DFT (PBEsol) gives K3Ta2NbO9 [P4/mmm] (+2.25% shear strain between [100] and [001]) (remark: without LO-TO splitting) an ω_max(Γ) of 827 cm-1.
DFT (PBEsol) gives an isolated sheet of WRe2S3Se3 (biaxial in-plane strain ε = +2%) (remark: doubtful) a CBM depth below vacuum of 4.25 eV.
PET-MAD-S 1.6 (machine-learned potential) gives NbHf3Se2Te6 [P3m1] (remark: doubtful: it includes the strain energy of another functional's geometry) a ΔE_f of -0.86 eV atom⁻¹.
DFT-LDA predicts that CuGaCl4 [Cmmm] (remark: doubtful: it includes the strain energy of another functional's geometry) has a ΔE_f of -0.99 eV atom⁻¹.
Measurements on unstrained AlF3 (R-3c) find a band gap of 11.0 eV (approximate value). r2SCAN meta-GGA predicts that AlF3 [Pm-3m] (-3% biaxial strain in the (001) plane) has a calculated VBM–CBM gap of 8.97 eV.
DFT (PBEsol) predicts that Tl2ClI [Amm2, #38] (-1.5% [100] uniaxial strain) (remark: without LO-TO splitting) has an ω_max(Γ) of 113 cm-1.
PET-OMat-S (machine-learned potential) gives Ca6N2SbAs [Fm-3m, #225] (-1.2% biaxial strain parallel to (110)) an atomic volume of 22.0 Å³/atom.
MACE-MPA-0 (machine-learned potential) predicts that HfZrNb2O8 [Pmm2, #25] (+0.75% biaxial strain parallel to (001)) has an E(ε) − E(0) of 2.062 meV/atom and an average in-plane stress (tensile positive) of 3.910 GPa.
Experimentally, BaZrO3 (cubic perovskite, Pm-3m) has a smallest direct gap of 5.3 eV (Gamma-Gamma). HSE06@PBE predicts that BaZrO3 [I4/mcm, #140] has a calculated direct gap E_g,dir of 5.111 eV.
Experiment gives Ni (Fm-3m) a saturation moment per atom of 0.606 μB (at absolute zero). RPBE predicts that Ni [Fm-3m, #225] (antiferromagnetic order between adjacent (001) planes) has a total magnetic moment per atom of 0.00 μ_B/atom.
r2SCAN meta-GGA gives RbCuAlN2 [P-4m2] a total magnetic moment per atom of 0.20 μ_B/atom.
r2SCAN+rVV10 gives KBiGe2O6 [I-42m, #121] (constrained to the KBiHf2O6 lattice) a harmonic average of the effective mass of holes over crystal directions of 1.587 m_e.
r2SCAN meta-GGA gives CdPbS2 [P4/mmm] (at 6 GPa) a mean density of states in a window of roughly ±0.2 eV centred on E_F of 0.105 states/eV per atom.
In experiments on WSi2 (I4/mmm), the volume is 13.48 Å³/atom (diffraction). DFT (PBEsol) predicts that hexagonal WSi2 [P6222] has an atomic volume of 13.4 Å³/atom.
DFT (PBE) gives RuOs [Cmmm, #65] a ρ_calc of 16.56 g/cm³, an average distance from each atom to its closest neighbor of 2.681 Å, a cell length a of 2.736 Å, a b lattice parameter of 4.612 Å, a length of lattice vector c of 4.629 Å and a mean Os-site bond distance (CN = 14) of 2.859 Å.
MACE-MPA-0 (machine-learned potential) predicts that Sc3AlN4 [C2/m, #12] has an atomic volume of 10.8 Å³/atom.
WC gives pyrite-type CdS2 an atomic volume of 20.6 Å³/atom.
r2SCAN+D3(BJ) gives InBN2 [R3, #146] (under 2.5 GPa pressure) a cell length a of 5.093 Å, a length of lattice vector c of 19.00 Å, a ρ_calc of 5.379 g/cm³, an average distance from each atom to its closest neighbor of 1.625 Å, a minimum first-shell coordination distance d_min of N of 1.410 Å and a longest N–neighbour distance in the first coordination sphere of 1.543 Å.
DFT-LDA predicts that Ba2LaFe3O9 [P-3m1] (at 10 GPa) has a mean density of states in a window of roughly ±0.4 eV centred on E_F of 0.343 states/eV per atom, a spin polarisation of the electronic states near the Fermi level of -47.90 % and a largest local magnetic moment (spin contribution) of 2.492 μ_B.
EAM (force field) predicts that Fe8Co5Pd3 [Cmm2, #35] (remark: doubtful: it relaxed to a cell whose proportions differ from the given one's by over 8%) has a shear modulus (VRH average) of 61.40 GPa and an isotropic Young's modulus in the Voigt–Reuss–Hill (VRH) scheme of 165.6 GPa.
PBE+D3 predicts that Ga2InAlAs4 [P3m1, #156] has a ΔE_f of -0.34 eV atom⁻¹.
DFT-LDA predicts that SbScSe2Te [R3m, #160] has a calculated direct gap E_g,dir of 0.596 eV.
DFT-LDA predicts that Ni4Al2BiSb [Pm, #6] has a ΔE_f of -0.29 eV atom⁻¹.
DFT (PBEsol) predicts that Al5Co2MnPtIr [Pm, #6] has a ρ_calc of 9.276 g/cm³, an average distance from each atom to its closest neighbor of 2.487 Å, a cell length a of 6.512 Å, a b lattice parameter of 2.927 Å, a length of lattice vector c of 6.528 Å and a lattice angle β of the conventional cell of 90.02 deg.